DFT results

PET-MAD-S 1.6 (machine-learned potential) gives the (100) surface of MgCuSe2 (Pmn21) (6.0 Å film) a surface energy of 0.47 J/m².
PET-OMAD-S (machine-learned potential) predicts that Hf2TiN3 (I4/mmm) has a volume of 10.8 Å³ per atom.
GGA-PBEsol predicts that a neutral missing titanium atom in tetragonal PbTiO3 (relative to the pure elements, supercell of 30 atoms) has a formation energy of 13.17 eV.
GGA-PBE gives the (11-20) facet of LiOsO3 (R-3c) (5.1 Å slab) a work function of 5.10 eV.
GGA-PBEsol predicts that the (10-10) facet of α-Zr (P63/mmc) (13.8 Å slab) has a surface energy of 1.83 J/m². As measured, Zr (α (hcp), P63/mmc) has a mean surface energy of 1.9 J/m².
GGA-PBE predicts that the (10-10) surface of GaSn (P63/mmc) (3.8 Å film) has a surface energy of 0.46 J/m².
HSE predicts that Mo4S3Se2Te3 (Cm) has a calculated widest gap near the Fermi level of 0.989 eV and a calculated gap between filled and empty levels of 0.989 eV.
HSE06@PBE predicts that the (010) facet of LiBeBO3 (P-1) (7.9 Å slab) has an ionization energy of 7.47 eV.
r²SCAN predicts that sulfur-site iodine in a sheet of MoS2 (with 7.14% iodine) (remark: doubtful) has a work function of 4.71 eV.
PET-MAD-S 1.6 (machine-learned potential) predicts that W6Mo (C2/m) has a shear modulus (Hill average) of 120.9 GPa, a Young's modulus (Hill average) of 308.3 GPa, a Poisson's ratio (Hill average) of 0.275, a longitudinal speed of sound in a polycrystal of 4.666 km/s, a transverse speed of sound in a polycrystal of 2.600 km/s and an elastic Debye temperature of 342.8 K.
GGA-PBEsol predicts that the (11-20) facet of CoAg (P-6m2) (6.7 Å slab) has a magnetic moment of 0.86 μB per atom.
GGA-PBEsol gives the (11-20) facet of hexagonal WSi2 (P6222) (9.9 Å slab) a surface energy of 2.28 J/m².
DFT-LDA predicts that magnesium-site tin (site 2 of 7) in BaMg14Ga (Amm2) (with 1.79% tin) has a density of states within about 0.4 eV of the Fermi level of 0.478 states/eV per atom.
MACE-MPA-0 (machine-learned potential) predicts that c-Si has a longitudinal speed of sound in a polycrystal of 8.157 km/s, a transverse speed of sound in a polycrystal of 4.640 km/s and an elastic Debye temperature of 561.7 K. Measurements on it find a longitudinal speed of sound of 9 km/s (293 K), a transverse speed of sound of 5.32 km/s (298 K, quasi-isotropic) and a Debye temperature of 625 K (diamond, mean value).
GGA-PBE predicts that a slab model of the (0001) surface of Co (thickness of about 14 Å, with substitution of the outermost Co by Fe) has a work function of 4.89 eV.
DFT-LDA gives the (110) facet of zinc-blende SiGe (F-43m) (slab thickness 9.9 Å, H-passivated) an electron affinity of 3.64 eV.
GGA-PBEsol predicts that the (10-10) surface of ZrN (P63/mmc) (11.0 Å film) has a surface energy of 2.39 J/m².
HSE06@PBE gives a neutral P-on-In antisite in AlIn3P4 (P-43m) (32-atom cell) a calculated widest gap near the Fermi level of 0.806 eV and a calculated gap between filled and empty levels of 0.806 eV. Experiment gives AlIn3P4 (alloy, P63mc) a band gap of 2.05 eV (nanostructure, 300 K, cathodoluminescence).
DFT-LDA gives a neutral missing indium atom (4-fold site) in InTe (I4/mcm) (In-rich environment, 32 atoms per supercell) a formation energy of 1.65 eV.
DFT-LDA predicts that the (110) facet of zinc-blende AlAs (6.0 Å slab) has an ionization energy of 5.55 eV. In experiments on AlAs (F-43m), the ionisation energy is 6 eV.
GGA-PBEsol gives the (010) facet of Ga4As3Sb (Cm) (4.1 Å slab) a mean distance to the nearest neighbour of 2.435 Å, a distance between the film's outermost nuclei of 3.181 Å and a shortest distance between two atoms of 2.407 Å.
revPBE+D3(BJ) predicts that a freestanding sheet of In2SeS (P3m1) (4 layers thick) has a calculated band gap of 0.91 eV.
GGA-PBEsol predicts that neutral antisite aluminum on the gallium sublattice in Ga2AlN3 (Imm2) (relative to the pure elements, supercell of 30 atoms) has a formation energy of -1.74 eV.
MACE-MPA-0 (machine-learned potential) gives HfW (Pm-3m) a formation energy of 0.19 eV per atom.
GGA-PBE gives neutral antisite nitrogen on the aluminum sublattice (next to 1 C and 3 N) in Al6C3N2 (R-3m) (33-atom supercell) a mean outward shift of the defect site's first shell of neighbours of 0.231 Å and a largest shift of a host atom of 0.436 Å.
PET-MAD-S 1.6 (machine-learned potential) gives the (010) facet of HfTiCSi (Pmc21) (14.4 Å slab) a surface energy of 2.11 J/m².
GGA-PBE predicts that AgBS2 (I-42d) has an elastic constant C13 of 75.60 GPa, an elastic constant C33 of 105.3 GPa, an elastic constant C44 of 22.48 GPa and a Poisson's ratio (Hill average) of 0.366.
PBE+D3(BJ) predicts that In3GaSe2S2 (R3m) has a calculated widest gap near the Fermi level of 0.597 eV and a calculated gap between filled and empty levels of 0.597 eV.
RPBE predicts that Tl6SiGeF14 (Cmmm) (remark: doubtful: it includes the strain energy of another functional's geometry) has a formation energy of -2.27 eV per atom.
r²SCAN gives YSc4Al2N7 (Cm) a calculated widest gap near the Fermi level of 0.858 eV and a calculated gap between filled and empty levels of 0.858 eV.
GGA-PBEsol predicts that a neutral Cd-on-Sn antisite (site 2 of 2) in MgCdSn2O6 (R3) (40-atom cell) has a mean outward shift of the defect site's first shell of neighbours of 0.111 Å and a largest shift of a host atom of 0.132 Å.
GGA-PBEsol gives the (11-20) facet of BiSb3 (R3m) (8.7 Å slab) an ionization energy of 4.31 eV.